DFT results

Q: What does r²SCAN give for orthorhombic RbHg2F5 [#71]?
A: The unit-cell edge length a is 3.629 angstrom, the length of lattice vector b is 5.909 angstrom and the c is 11.95 angstrom.

Task: estimate the HSE result for the (010) surface of FeAs4 [C2/m] (11.2 Å film).
Answer: theoretical energy band gap 0.5 eV

Task: estimate the HSE result for substitutional Pb on the Si site (Pb(Si)) (site 2 of 4) in triclinic RuSi4P4 [#1] (1-in-16 replacement).
Answer: theoretical largest eigenvalue gap in the neighborhood of the Fermi level 2.154 eV and theoretical occupied-unoccupied gap 2.154 eV
In the lab, undoped RuSi4P4 (P1) shows an optical gap of 1.9 eV (at an unstated temperature, by diffuse reflectance).

Task: estimate the HISS result for the (101) face of tetragonal CaCoSb2 [#129] (7.8 Å slab) (remark: doubtful: it includes the strain energy of another functional's geometry).
Answer: specific surface energy 0.4 J/m2

Q: What does MACE-MPA-0 (machine-learned potential) give for tetragonal Ti5IrGa2 [#139]?
A: The bulk modulus K is 130 GPa.

Task: estimate the r²SCAN result for hexagonal Ba4PdCuZn2 [#187].
Answer: theoretical energy band gap 0.0 eV

Q: What does GGA-PBEsol give for monoclinic FePd6Zn5 [#12]?
A: The bulk modulus K is 171 GPa.

Q: What does r²SCAN+SOC give for a neutral Sb-on-Sc antisite defect (Sb(Sc)) in tetragonal ScAg2Sb [#123] (32 atoms/cell)?
A: The electronic density of states near the Fermi level (within about 0.4 eV) is 0.301 states/eV per atom.

Q: What does GGA-PBEsol give for the (101) face of tetragonal Y2SiSe [#141] (10.3 Å slab)?
A: The E_vac − EF is 3.5 eV.

Task: estimate the GGA-PBEsol result for monoclinic HfZr2Fe7Co2 [#5].
Answer: cell volume per atom 13 Å3/atom

Task: estimate the HSE result for the (010) face of monoclinic InGaBP3 [#8] (3.7 Å slab).
Answer: theoretical smallest valence-to-conduction band gap at the same k-point 2.539 eV

Q: What does r²SCAN give for substitutional Se on the Br site (Se(Br)) in monoclinic Ba2P7Br [#11] (1-in-4 replacement)?
A: The unit-cell edge length a is 6.422 angstrom, the length of lattice vector b is 6.720 angstrom, the c is 12.13 angstrom, the mean distance between the dopant and its 14 nearest neighbours is 3.701 angstrom and the relative change in volume per atom is -0.953 %.

Q: What does HISS+SOC give for the (11-20) face of hexagonal BaPdP [#194] (6.2 Å slab)?
A: The E_vac − EF is 2.7 eV.

Q: What does r²SCAN+rVV10+SOC give for rhombohedral WSTe [#160]?
A: The hole effective mass mh* harmonically averaged over directions is 0.683 m_0.

Task: estimate the GGA-PBEsol result for a neutral Cd-on-Cl antisite in TlCdCrCl6 [P312] (27-atom cell).
Answer: total spin moment per cell 10 Bohr magnetons and maximum local spin moment 3.309 Bohr magnetons

Q: What does r²SCAN+rVV10 give for substitutional Mg on the vanadium site (Mg(V)) in rhombohedral LiVSe2 [#160] (1-in-7 replacement) (remark: doubtful: it includes the strain energy of another functional's geometry)?
A: The substitution energy is -1.0 eV.